DFT results

| crystal | space group | case | theory | remark | result | expt. |
|---|---|---|---|---|---|---|
| SnVSe3S | - | 2D sheet, ε_biax = -1.6% in plane | DFT-PBE | doubtful | vacuum work function 5.43 eV | - |
| ferroelectric NaNO2 | - | applied [001]–[100] shear of +4.5% | HSE06@PBE | - | theoretical direct band gap 4.495 eV | unstrained NaNO2 (Imm2): optical gap 3.22 eV (77 K, optical absorption onset) |
| bcc In | - | - | DFT-r2SCAN | - | mean density of states in a window of roughly ±0.2 eV centred on EF 0.454 states/eV per atom; mean magnitude of the group velocity on the Fermi surface 15.54 10⁵ m/s | - |
| hexagonal GaN | - | P = 7.5 GPa | Tersoff (force field) | without LO-TO splitting | maximum zone-center phonon frequency (no LO-TO splitting) 827 1/cm | GaN (P63mc) at ambient pressure: highest zone-centre phonon 692 cm⁻¹ (300 K, inelastic x-ray scattering) |
| SnSSe | P-3m1, trigonal | - | PBE+D3(BJ) | - | electron band mass 0.32 mₑ | - |
| Cd6S3Se2Te | Cm, monoclinic | - | PET-MAD-S 1.6+D3(BJ) (machine-learned potential) | without LO-TO splitting | maximum zone-center phonon frequency (no LO-TO splitting) 288 1/cm | - |
| TaTi | Cmmm, orthorhombic | - | DFT-r2SCAN | - | mean atomic volume 17.5 Å3/atom | - |
| alpha-quartz SiO2 | - | - | DFT-PBE | - | E_f -2.62 eV per atom | formation enthalpy -910.9 kJ/mol (298 K, Kubaschewski thermochemical tables) |